{"formula": "InGaAl2O6", "sg": "Cm, No. 8", "case": "under biaxial strain of -2% in the (010) plane", "xc": "PBEsol", "a [Å]": 12.19, "lattice parameter b [Å]": 3.125, "c [Å]": 5.721, "density [g/cm³]": 5.223, "average nearest-neighbor distance [Å]": 1.814, "shortest Ga nearest-neighbour distance [Å]": 1.946}
{"formula": "PtPdGeSi", "sg": "Pmn21, No. 31", "case": "+1% uniaxial strain parallel to [001]", "xc": "PBE", "a [Å]": 3.592, "lattice parameter b [Å]": 5.732, "c [Å]": 6.217, "density [g/cm³]": 10.44, "average nearest-neighbor distance [Å]": 2.493, "shortest Si nearest-neighbour distance [Å]": 2.442}
{"formula": "SiGe3", "sg": "P-4m2, No. 115", "case": "under biaxial strain of +2.4% in the (001) plane", "xc": "PBEsol", "a [Å]": 4.073, "c [Å]": 5.500, "density [g/cm³]": 4.476, "average nearest-neighbor distance [Å]": 2.448, "shortest Ge nearest-neighbour distance [Å]": 2.439, "distance from germanium to the furthest atom in its first coordination sphere [Å]": 2.476}
{"formula": "EuCo9Si4", "sg": "I4/mcm, No. 140", "xc": "PBE+U", "a [Å]": 7.741, "c [Å]": 11.51}
{"formula": "Ge2STe", "sg": "Pm, No. 6", "xc": "PBEsol", "a [Å]": 4.175, "lattice parameter b [Å]": 3.963, "c [Å]": 5.818, "density [g/cm³]": 5.271, "average nearest-neighbor distance [Å]": 2.565, "cell angle beta (conventional cell) [°]": 93.64}
{"formula": "GeHfCSn", "sg": "R3m, No. 160", "case": "P = 1 GPa", "xc": "PBEsol", "a [Å]": 3.655, "c [Å]": 20.92, "density [g/cm³]": 7.859, "average nearest-neighbor distance [Å]": 2.292}
{"formula": "SnSi2O6", "sg": "C222, No. 21", "xc": "PBEsol", "a [Å]": 5.213, "lattice parameter b [Å]": 9.537, "c [Å]": 5.867, "density [g/cm³]": 3.084, "average nearest-neighbor distance [Å]": 1.652}
{"formula": "BaPd2Sb2", "sg": "P4/mmm, No. 123", "case": "under biaxial strain of -2% in the (001) plane", "xc": "PBEsol", "a [Å]": 4.408, "c [Å]": 6.229, "density [g/cm³]": 8.146, "average nearest-neighbor distance [Å]": 2.842, "shortest Sb nearest-neighbour distance [Å]": 2.677, "distance from antimony to the furthest atom in its first coordination sphere [Å]": 3.190}
{"formula": "Mo2SeTe3", "sg": "P3m1, No. 156", "case": "under biaxial strain of -1.2% in the (0001) plane", "xc": "rev-vdW-DF2", "a [Å]": 3.434, "c [Å]": 13.88, "density [g/cm³]": 7.660, "average nearest-neighbor distance [Å]": 2.664, "shortest Te nearest-neighbour distance [Å]": 2.713, "distance from tellurium to the furthest atom in its first coordination sphere [Å]": 2.724}
{"formula": "CaSnF2I2", "case": "ultrathin sheet", "xc": "LDA", "a [Å]": 3.952, "average nearest-neighbor distance [Å]": 2.645, "out-of-plane distance between the outermost atoms [Å]": 5.881}
{"formula": "Y3TaO7", "sg": "C2221", "case": "-1.5% biaxial strain in the (001) plane", "xc": "PBEsol", "a [Å]": 7.354, "lattice parameter b [Å]": 10.28, "c [Å]": 7.480, "density [g/cm³]": 6.573, "average nearest-neighbor distance [Å]": 2.078, "shortest Ta nearest-neighbour distance [Å]": 1.935, "observed": "Y3TaO7 (C2221): a = 7.424, b = 10.476, c = 7.452 Å (diffraction, on the paper's own axes)"}
{"formula": "MgCdSSe", "sg": "R3m, No. 160", "xc": "PBEsol", "a [Å]": 4.163, "c [Å]": 20.27, "density [g/cm³]": 4.055, "average nearest-neighbor distance [Å]": 2.494, "shortest S nearest-neighbour distance [Å]": 2.440, "distance from sulfur to the furthest atom in its first coordination sphere [Å]": 2.542}
{"formula": "Ti3GeO8", "sg": "Pm, No. 6", "case": "+2% uniaxial strain parallel to [010]", "xc": "PBEsol", "a [Å]": 5.941, "lattice parameter b [Å]": 3.801, "c [Å]": 8.713, "density [g/cm³]": 2.905, "average nearest-neighbor distance [Å]": 1.824, "shortest Ge nearest-neighbour distance [Å]": 1.753}
{"formula": "In4GaAsSb4", "sg": "Cm, No. 8", "xc": "r2SCAN", "a [Å]": 14.95, "lattice parameter b [Å]": 4.513, "c [Å]": 11.04, "density [g/cm³]": 5.580, "average nearest-neighbor distance [Å]": 2.696, "cell angle beta (conventional cell) [°]": 119.3}
{"formula": "CdZnW2O8", "sg": "P2, No. 3", "xc": "PBEsol", "a [Å]": 4.834, "lattice parameter b [Å]": 5.837, "c [Å]": 4.992, "density [g/cm³]": 7.939, "average nearest-neighbor distance [Å]": 1.892, "cell angle beta (conventional cell) [°]": 91.01}
{"formula": "TaNbC2", "sg": "P-6m2, No. 187", "case": "under biaxial strain of -1.6% in the (0001) plane", "xc": "LDA", "a [Å]": 2.960, "c [Å]": 5.721, "density [g/cm³]": 11.39, "average nearest-neighbor distance [Å]": 2.226, "shortest Nb nearest-neighbour distance [Å]": 2.233, "distance from niobium to the furthest atom in its first coordination sphere [Å]": 2.233}